Calculated properties

| Formula | Symmetry | System | Theory | Remark | Result | experimental value |
|---|---|---|---|---|---|---|
| CsCl-type AlRu | - | - | r2SCAN | - | density of electronic states g(E) within roughly 0.2 eV on either side of the Fermi level 0.719 states/eV per atom; average Fermi velocity 6.068 10⁵ m/s | - |
| Ge3Si3N8 | R3 | - | HSE06@PBE | - | calculated bandgap 4.44 eV | - |
| Mg4CdTe5 | R3m | - | MACE-MPA-0 (machine-learned potential) | without LO-TO splitting | top zone-centre optical mode 249 1/cm | - |
| ZnGeN2 | R3m | - | PET-OMat-S (machine-learned potential) | - | VRH shear modulus G 78.15 GPa; Hill Young's modulus E_H 198.1 GPa; C11 265.9 GPa; C12 95.89 GPa; C13 66.68 GPa; C33 288.0 GPa | - |
| demicheleite-(Cl) (BiSCl) | Pnma | 3 GPa | HSE06 | - | calculated minimum direct band gap 2.509 eV | BiSCl (SbSI type, Pnma) at ambient pressure: band gap = 1.89 eV |
| ZnSnO3 | P2/c | -1% equibiaxial strain in (001) | r2SCAN | - | E(ε) − E(0) 1.812 meV atom⁻¹; half-trace of the in-plane stress tensor (compression negative) -2.645 GPa | - |
| GeSi2 | Imm2 | 1 GPa | GW (G₀W₀@PBE) | - | calculated minimum direct band gap 1.543 eV | - |
| ScInGa2O6 | P-3m1 | - | PBE | - | calculated bandgap 2.20 eV | - |
| Hf3V2CN4 | R-3m | - | r2SCAN+rVV10 | doubtful: it includes the strain energy of another functional's geometry | E_form -1.56 eV atom⁻¹ | - |
| NiAs2O6 | P-31m | +1% equibiaxial strain in (0001) | PBE | - | lattice parameter a 4.904 Å; lattice parameter c 4.455 Å; ρ 5.450 g/cm^3; ⟨d_NN⟩ 1.905 Å; minimum first-shell coordination distance d_min of O 1.875 Å; longest O bond length in the first coordination shell 1.875 Å | unstrained NiAs2O6 (P-31m): a = 4.758, c = 4.435 Å (neutron powder diffraction) |
| La | Im-3m | - | WC | doubtful: the cell is unstable against strain in DFT | C11 1.43 GPa; C12 47.22 GPa; C44 14.40 GPa | C44 = 10 GPa (bcc, bcc phase, stabilised by temperature) |
| Eu2Sm9Fe4In9 | Cmmm | - | PBE+U | - | atomic volume 25.9 Å^3/atom | - |
| MgH4O2Cl2 | C2/m | [001]–[010] shear strain: +2.25% | PBEsol | - | calculated minimum direct band gap 5.309 eV | - |
| AgSbF2Br2 | Pmn2_1 | - | HSEsol | - | calculated minimum direct band gap 3.048 eV | - |
| ZnSn3O4 | P4mm | - | PBE+D3(BJ) | doubtful | hole effective mass (harmonic mean over directions) 0.960 m₀ | - |
| B1 AlAs | - | -3% equibiaxial strain in (001) | LAK | - | atomic volume 17.6 Å^3/atom | unstrained AlAs (F-43m): volume = 22.67 Å³/atom (diffraction) |